Q: What does PET-OMat-S (machine-learned potential) give for V2WRu3Si3 (Amm2, no. 38)?
A: The volume is 13.9 Å³/atom.

Q: What does HSE06 give for PtSbSe (Pmn21) (remark: doubtful: it includes the strain energy of another functional's geometry)?
A: The energy of formation is -0.50 eV/atom.

Q: What does MACE-MPA-0 (machine-learned potential) give for Cd5OS4 (I-4m2, no. 119)?
A: The shear modulus (Hill average) is 14.45 GPa, the Young's modulus (Hill average) is 40.01 GPa, the elastic constant C11 is 89.19 GPa, the elastic constant C12 is 33.89 GPa, the elastic constant C13 is 51.98 GPa and the elastic constant C33 is 65.10 GPa.

Task: estimate the PET-OMat-S (machine-learned potential) result for Ti2Nb3Ni5 (P4/mmm, no. 123).
Answer: bulk modulus 171 GPa

Task: estimate the PBEsol result for Li2CdSiS2Te2 (C2, no. 5).
Answer: mean distance from the Cd site to its 4 nearest neighbours 2.686 Å

Q: What does rVV10 give for C8H5FN2O6 (P-1, no. 2)?
A: The bulk modulus is 12 GPa.

Q: What does PBEsol give for Ba3As2Sb (P-62m, no. 189)?
A: The volume is 37.4 Å³/atom.

Q: What does r²SCAN+rVV10 give for Si9C7 (R3m) (at 2 GPa)?
A: The volume is 11.2 Å³/atom.

Task: estimate the rVV10 result for C7H10O5 (P21, no. 4) (at 1 GPa).
Answer: volume 8.2 Å³/atom
As measured, C7H10O5 (P21) at ambient pressure has a volume of 9.03 Å³/atom (100 K, diffraction).

Task: estimate the r2SCAN result for Mg2Pt4AlGa3 (Pmm2).
Answer: volume 16.7 Å³/atom

Q: What does PET-OMat-S (machine-learned potential) give for Na2PuCl6 (C2/m, no. 12)?
A: The volume is 32.1 Å³/atom.

Task: estimate the PBEsol result for ZrTiNi2Ge4 (P4mm, no. 99).
Answer: energy of formation -0.59 eV/atom